Calculated properties

[r²SCAN] fluorite-type PtIn2, +2.25% [110] uniaxial strain: average volume per atom = 22.1 Å³ per atom; vs experiment: unstrained PtIn2 (Fm-3m): volume 21.37 Å³/atom (diffraction)